First-principles data

| formula | symmetry | case | functional | remark | V/N [A^3/atom] | measured |
|---|---|---|---|---|---|---|
| ZnN | F-43m | - | PBEsol | - | 11.5 | - |
| MoLiCl$_6$ | R$\bar{3}$, No. 148 | - | PBEsol | - | 22.1 | - |
| CuNiMo | I4mm, No. 107 | - | r2SCAN | - | 12.5 | - |
| Ga$_2$Hf | P6/mmm, No. 191 | - | HSE06 | - | 17.4 | Ga2Hf (I41/amd): volume 17.36 Å³/atom (diffraction) |
| AgTlSnCl5F | P1 | - | r²SCAN+rVV10 | - | 25.8 | - |
| AuRb$_4$I$_2$Cl | P2/m, No. 10 | - | r²SCAN+D4 | - | 43.9 | - |
| ZnLiKTe$_2$ | P3m1, No. 156 | - | LDA+U | - | 27.2 | - |
| Sn$_2$SiGe$_2$ | R3m, No. 160 | - | r2SCAN | - | 27.0 | - |
| Ir2NiGa | P4/mmm | - | r2SCAN | - | 13.0 | - |
| Ta9Sn2Pb | C2/m | -3.6% biaxial strain in the (100) plane | r2SCAN | - | 18.6 | - |
| In$_2$SrO$_4$ | P2$_1$/m, No. 11 | - | r2SCAN | - | 14.7 | In2SrO4 (Pnma): volume 13.10 Å³/atom (diffraction) |
| RbKF2 | R-3m | - | PBEsol+D3(BJ) | - | 19.4 | - |
| AlGaCuHf | Pmmm, No. 47 | - | PBEsol | - | 15.5 | - |
| famatinite Cu$_3$SbS$_4$ | I$\bar{4}$2m, No. 121 | - | PET-OMAD-S (machine-learned potential) | - | 18.9 | volume 19.55 Å³/atom (diffraction) |
| B2AsN | P-4m2 | at 2 GPa | SG4 | - | 9.3 | - |
| Rb2AsOF5 | I4mm | -0.5% biaxial strain in the (110) plane | SevenNet-l3i5 (machine-learned potential) | - | 18.9 | - |
| Sn$_2$Al$_2$Se$_3$S | Fmm2, No. 42 | - | LDA | - | 24.1 | - |
| Ge$_2$Sn | I$\bar{4}$m2, No. 119 | - | PET-OMAD-S (machine-learned potential) | - | 26.6 | - |
| Ag$_3$SbSe$_3$ | R3c, No. 161 | - | PET-OMAD-S (machine-learned potential) | doubtful: it relaxed to a cell whose proportions differ from the given one's by over 8% | 23.3 | - |
| MgO$_2$ | Cmcm, No. 63 | - | PBEsol | - | 10.2 | - |
| InRb$_5$C$_2$O$_6$F$_2$ | Pm, No. 6 | - | HSE06 | - | 19.6 | - |
| HgTi$_2$Cl$_4$ | C2/m, No. 12 | external pressure of 0.5 GPa | rVV10 | - | 24.2 | - |
| Sn$_2$CdSe$_2$Te | P3m1, No. 156 | -3% (0001) biaxial strain | HISS+SOC | - | 27.8 | - |
| D019 Al$_3$Ti | - | - | PBEsol | - | 15.5 | - |